Pb3SSeTe (P3m1) was studied in PBE, where its unit-cell parameter a equals 4.426 Å and its c-axis lattice parameter equals 10.86 Å.
Within PBE, substitutional Al on the Pb site (AlPb) (next to 3 S and 3 Se) in Pb5S2Se3 (C2/m) (1/15 substitution) is found to have a unit-cell parameter a of 14.22 Å, a lattice parameter b of 4.320 Å, a c-axis lattice parameter of 10.66 Å, an average bond length at the dopant site (6 nearest neighbors) of 2.671 Å and a change in cell volume per atom of -1.139 %.
Within PBEsol, substitutional Hg on the Ga site (HgGa) in Al3GaO6 (R3) (1/4 substitution) is found to have a unit-cell parameter a of 4.884 Å, a c-axis lattice parameter of 13.21 Å, an average bond length at the dopant site (6 nearest neighbors) of 2.226 Å and a change in cell volume per atom of 2.684 %.
AlGaMnSe4 (R3m) was studied in PBE+D3(BJ), where its unit-cell parameter a equals 3.828 Å, its c-axis lattice parameter equals 38.37 Å, its density equals 4.783 g/cm³, its mean nearest-neighbor separation equals 2.442 Å and its average interlayer spacing equals 12.79 Å.
Substitutional Zn on the Ga site (ZnGa) (site 2 of 4) in AlGa2N2P (Cm) (1/8 substitution) was studied in PBE, where its unit-cell parameter a equals 18.06 Å, its lattice parameter b equals 3.314 Å, its c-axis lattice parameter equals 6.079 Å, its average bond length at the dopant site (4 nearest neighbors) equals 2.181 Å and its change in cell volume per atom equals -0.696 %.
Within rev-vdW-DF2, substitutional Ga on the Ge site (GaGe) in GST124 (R3m) (1/4 substitution) is found to have a unit-cell parameter a of 4.264 Å, a c-axis lattice parameter of 41.34 Å, an average bond length at the dopant site (3 nearest neighbors) of 2.839 Å and a change in cell volume per atom of -0.514 %.
FeLaSi (P4/nmm) was studied in PBEsol, where its unit-cell parameter a equals 4.046 Å and its c-axis lattice parameter equals 7.023 Å. In the lab, it shows a = 4.052, c = 7.179 Å (Cu2Sb type).
Within PBE, substitutional Sn on the Ga site (SnGa) (site 5 of 6) in AsGa6P5 (Cm) (1/18 substitution) is found to have a unit-cell parameter a of 13.28 Å, a lattice parameter b of 3.926 Å, a c-axis lattice parameter of 11.17 Å, an average bond length at the dopant site (4 nearest neighbors) of 2.603 Å and a change in cell volume per atom of 1.343 %.
Substitutional Pb on the Ge site (PbGe) (next to 6 Ni and 2 Si) in Ge4Ni7PdSi4 (Pm) (12.5% Pb-doped) was studied in r2SCAN, where its unit-cell parameter a equals 5.367 Å, its lattice parameter b equals 6.792 Å, its c-axis lattice parameter equals 5.849 Å, its average bond length at the dopant site (8 nearest neighbors) equals 2.661 Å and its change in cell volume per atom equals 2.637 %.
In4GaAlN6 (P3m1) was studied in PBEsol, where its unit-cell parameter a equals 3.401 Å and its c-axis lattice parameter equals 16.70 Å.
Within r2SCAN, Zr substituting for Nb in A15 Nb3Sn (Pm-3n) (8.33% Zr) is found to have a unit-cell parameter a of 5.330 Å, an average bond length at the dopant site (14 nearest neighbors) of 3.125 Å and a change in cell volume per atom of 1.572 %.
Within PBE+D3(BJ), AlTaTe4 (P2/m) is found to have a unit-cell parameter a of 6.381 Å, a lattice parameter b of 3.707 Å, a c-axis lattice parameter of 6.869 Å, a density of 7.342 g/cm³, a mean nearest-neighbor separation of 2.761 Å and a lattice angle β of the conventional cell of 90.56 deg.
Within LDA, substitutional Sn on the In site (SnIn) in InLiOTe (Pmm2) (1/8 substitution) is found to have a unit-cell parameter a of 3.742 Å, a lattice parameter b of 4.041 Å, a c-axis lattice parameter of 5.320 Å, an average bond length at the dopant site (2 nearest neighbors) of 2.246 Å and a change in cell volume per atom of 0.435 %.
Within PBEsol, ullmannite (nickel antimony sulfide) is found to have a unit-cell parameter a of 5.857 Å. Experimentally, NiSbS (P213) has a = 5.9 Å (pyrite-like).
Substitutional Bi on the Ge site (BiGe) in CGe3Si4 (P-43m) (1/24 substitution) was studied in LDA, where its unit-cell parameter a equals 5.215 Å, its average bond length at the dopant site (4 nearest neighbors) equals 2.580 Å and its change in cell volume per atom equals 1.213 %.
Within PBE, As2Ni2Sr (I4/mmm) (with +3% equibiaxial strain parallel to (001) in the ordered crystal's frame) is found to have a unit-cell parameter a of 4.279 Å and a c-axis lattice parameter of 10.16 Å. As measured, unstrained As2Ni2Sr (ThCr2Si2-type tetragonal, I4/mmm) has a = 4.137, c = 10.188 Å (single crystal, 124 K, single-crystal x-ray diffraction).
Within PBE, O6SnSr2Zr (I4/m) is found to have a unit-cell parameter a of 5.791 Å and a c-axis lattice parameter of 8.339 Å.
SSeSn2 (Amm2) was studied in r2SCAN+rVV10, where its unit-cell parameter a equals 4.155 Å, its lattice parameter b equals 4.172 Å, its c-axis lattice parameter equals 11.66 Å, its density equals 5.726 g/cm³, its mean nearest-neighbor separation equals 2.638 Å and its average interlayer spacing equals 5.829 Å.
Within PBEsol, substitutional Cl on the Te site (ClTe) (next to 3 Sb) in a sheet of GeSb2SeTe3 (1/12 substitution) is found to have a unit-cell parameter a of 4.142 Å, a geometric thickness (center to center of the outermost atoms) of 10.65 Å, an average bond length at the dopant site (3 nearest neighbors) of 2.879 Å and a relative change in area per atom of 0.015 %.
Within PBE+D3(BJ), Pt3S2Se4 (C2/m) is found to have a unit-cell parameter a of 6.417 Å, a lattice parameter b of 11.12 Å, a c-axis lattice parameter of 4.812 Å, a density of 9.340 g/cm³, a mean nearest-neighbor separation of 2.458 Å and a lattice angle β of the conventional cell of 90.36 deg.
Within PBEsol, GeTe (P63/mmc) is found to have a unit-cell parameter a of 4.089 Å, a c-axis lattice parameter of 7.189 Å, a density of 6.387 g/cm³, a mean nearest-neighbor separation of 2.967 Å and a separation of the closest pair of atoms of 2.967 Å. As measured, GeTe (R3m) has a density of 6.14 g/cm³.
Within PBE, an isolated sheet of HfS6Sn2 is found to have a unit-cell parameter a of 3.676 Å, a lattice parameter b of 9.801 Å, a mean nearest-neighbor separation of 2.575 Å, a geometric thickness (center to center of the outermost atoms) of 2.957 Å and an avg. distance from Hf to its 6 NNs of 2.575 Å.
Within PBEsol, NbO10TaV2 (P4) is found to have a unit-cell parameter a of 6.789 Å and a c-axis lattice parameter of 4.001 Å.
Within PBE, substitutional Zn on the Ga site (ZnGa) in AlGaPSb (P3m1) (1/9 substitution) is found to have a unit-cell parameter a of 4.099 Å, a c-axis lattice parameter of 6.859 Å, an average bond length at the dopant site (4 nearest neighbors) of 2.530 Å and a change in cell volume per atom of -0.597 %.
Within PBEsol, substitutional Ge on the Al site (GeAl) (site 1 of 4) in Al4As4BSb (P1) (1/12 substitution) is found to have a unit-cell parameter a of 3.966 Å, a lattice parameter b of 5.581 Å, a c-axis lattice parameter of 10.52 Å, an average bond length at the dopant site (4 nearest neighbors) of 2.552 Å and a change in cell volume per atom of 0.202 %.
Within PBE, substitutional Al on the Si site (AlSi) in GeO4Si (I-4) (+2.25% biaxial strain in the (001) plane, 1/4 doping) is found to have a unit-cell parameter a of 5.161 Å, a c-axis lattice parameter of 7.620 Å, an average bond length at the dopant site (4 nearest neighbors) of 1.751 Å and a change in cell volume per atom of 3.038 %.
Within rev-vdW-DF2, BiGeSbTe4 (R3m) is found to have a unit-cell parameter a of 4.325 Å, a c-axis lattice parameter of 41.18 Å, a density of 6.823 g/cm³, a mean nearest-neighbor separation of 3.030 Å and an average interlayer spacing of 13.73 Å.
Cl2KNa (P4/mmm) was studied in r2SCAN, where its unit-cell parameter a equals 4.251 Å and its c-axis lattice parameter equals 5.999 Å.
Substitutional Sb on the Ge site (SbGe) (site 3 of 8) in GeSi (P3m1) (12.5% Sb-doped) was studied in PBEsol, where its unit-cell parameter a equals 3.922 Å, its c-axis lattice parameter equals 26.51 Å, its average bond length at the dopant site (4 nearest neighbors) equals 2.693 Å and its change in cell volume per atom equals 4.035 %.
Al3GaP4 (Cc) was studied in r2SCAN, where its unit-cell parameter a equals 13.39 Å, its lattice parameter b equals 7.732 Å, its c-axis lattice parameter equals 6.697 Å, its density equals 2.789 g/cm³, its mean nearest-neighbor separation equals 2.367 Å and its lattice angle β of the conventional cell equals 109.5 deg.
Hf3S5Se3Zr (Cm) was studied in PBE+D3(BJ), where its unit-cell parameter a equals 24.45 Å, its lattice parameter b equals 3.655 Å and its c-axis lattice parameter equals 6.323 Å.
PdSi2SrZn (I-4m2) was studied in PBE, where its unit-cell parameter a equals 4.259 Å, its c-axis lattice parameter equals 10.34 Å, its density equals 5.587 g/cm³, its mean nearest-neighbor separation equals 2.632 Å and its separation of the closest pair of atoms equals 2.422 Å.